Calculated properties

Calculations on nickel oxyhydroxide (P21, No. 4) with r2SCAN+U yield an average volume per atom of 8.3 Å^3/atom.
Calculations on lithium hexafluorozirconate (C2/c, No. 15) with r2SCAN yield an average volume per atom of 10.2 Å^3/atom. When Li2ZrF6 (P-31m) is measured, the volume is 11.12 Å³/atom (diffraction).
With r2SCAN+U+rVV10, we obtain for CrTl5Cl8 (Cmmm, No. 65) an average volume per atom of 34.3 Å^3/atom.
With PBE, we obtain for CuAg2F4 (P21/c, No. 14) an average volume per atom of 14.8 Å^3/atom.
Calculations on FeVP (Pnma, No. 62) with PBE yield an average volume per atom of 11.4 Å^3/atom.
Calculations on Cs3OCl (Pnma, No. 62) with PBE yield an average volume per atom of 36.8 Å^3/atom. In experiments on it, the volume is 34.30 Å³/atom (diffraction).
Calculations on Fe3MnY4O12 (P-1, No. 2) with r2SCAN yield an average volume per atom of 11.2 Å^3/atom.
Calculations on NiSrKSb (Pnma, No. 62) with r2SCAN yield an average volume per atom of 29.2 Å^3/atom.
With r2SCAN, we obtain for Cu2La2CaO6 (I4/mmm, No. 139) an average volume per atom of 12.8 Å^3/atom.
Calculations on Ga4MnZnSe8 (P-4, No. 81) with r2SCAN+rVV10 yield an average volume per atom of 24.1 Å^3/atom.
With PBE, we obtain for CrPt6Ge (I-42m) an average volume per atom of 15.3 Å^3/atom.
With PBE, we obtain for VZrSi (P4/nmm, No. 129) an average volume per atom of 16.4 Å^3/atom. In the lab, it shows a volume of 16.41 Å³/atom (diffraction).
With r2SCAN, we obtain for AlCo3Y2 (R-3m, No. 166) an average volume per atom of 16.8 Å^3/atom.
Calculations on MoOsB (Pnma) with r2SCAN yield an average volume per atom of 11.9 Å^3/atom.
Calculations on hexagonal yttrium orthoaluminate with r2SCAN yield an average volume per atom of 11.8 Å^3/atom. Experimentally, it has a volume of 12.34 Å³/atom (diffraction).
With r2SCAN+rVV10, we obtain for Ge4SbAsTe4 (R-3m, No. 166) an average volume per atom of 25.9 Å^3/atom.
Calculations on OsTh2Cl2 (P-3m1, No. 164) with r2SCAN+rVV10 yield an average volume per atom of 27.8 Å^3/atom.
With r2SCAN, we obtain for half-Heusler MgNaP an average volume per atom of 21.0 Å^3/atom.
Calculations on GaIr2Nb2Sb (I-42d, No. 122) with r2SCAN yield an average volume per atom of 19.0 Å^3/atom.
Calculations on TaCaN2 (R-3m, No. 166) with r2SCAN yield an average volume per atom of 12.0 Å^3/atom.
Calculations on TiZr8 (P-62m, No. 189) with r2SCAN yield an average volume per atom of 22.5 Å^3/atom.
With r2SCAN+U, we obtain for WCrGaO6 (P321, No. 150) an average volume per atom of 10.3 Å^3/atom.
With r2SCAN, we obtain for Li3V3O8 (C2) an average volume per atom of 10.0 Å^3/atom.
Calculations on CrAuS2 (R-3m, No. 166) with r2SCAN yield an average volume per atom of 19.3 Å^3/atom. Experiment gives CrAuS2 (R3m) a volume of 18.78 Å³/atom (diffraction).